Computed values

At the r2SCAN+rVV10 level, the (1 1 0) facet of Cd2Ge2Sb3P [#5] shows a surface energy of 0.65 J/m².
According to r2SCAN meta-GGA, Cu2Y3 [#127] has a density of 5.56 g/cm³, an energy above competing phases of 69 meV/atom, a cohesive energy of 4.16 eV/atom and a states at Fermi level of 1.55 per eV per atom.
According to diffusion Monte Carlo on cohesion (with LDA's fixed nodes), calcio-olivine (dicalcium silicate) has a cohesive energy by diffusion Monte Carlo of 6.16 eV per atom.
According to r2SCAN meta-GGA, Cu2LiO2 [#62] has an energy of formation of -1.10 eV per atom. As measured, Cu2LiO2 (Pnma) has a formation enthalpy of -555.8 kJ/mol (powder, 298 K, HCl solution calorimetry at room temperature).
At the r2SCAN meta-GGA level, the (0 1 0) facet of In2Co3Ge2 [#71] shows a surface energy of 0.81 J/m².
According to r2SCAN meta-GGA, orthorhombic VErO3 has a bulk modulus of 206 GPa.
At the r2SCAN meta-GGA level, MnCu4Se4 [#215] shows a theoretical band gap of 0.00 eV.
According to r2SCAN meta-GGA, K2AgF4 [P21/c] has an energy of formation of -2.32 eV per atom.
At the r2SCAN meta-GGA level, Fe5Ge [#123] shows a theoretical band gap of 0.00 eV.
At the DFT (PBEsol) level, Ti4CuSe8 [#164] shows an energy of formation of -1.05 eV per atom.
At the r2SCAN+U level, Gd2NiO4 [I4/mmm] shows a net moment of 0.00 μB per atom.
At the r2SCAN meta-GGA level, MoGe [#198] shows a theoretical band gap of 0.00 eV.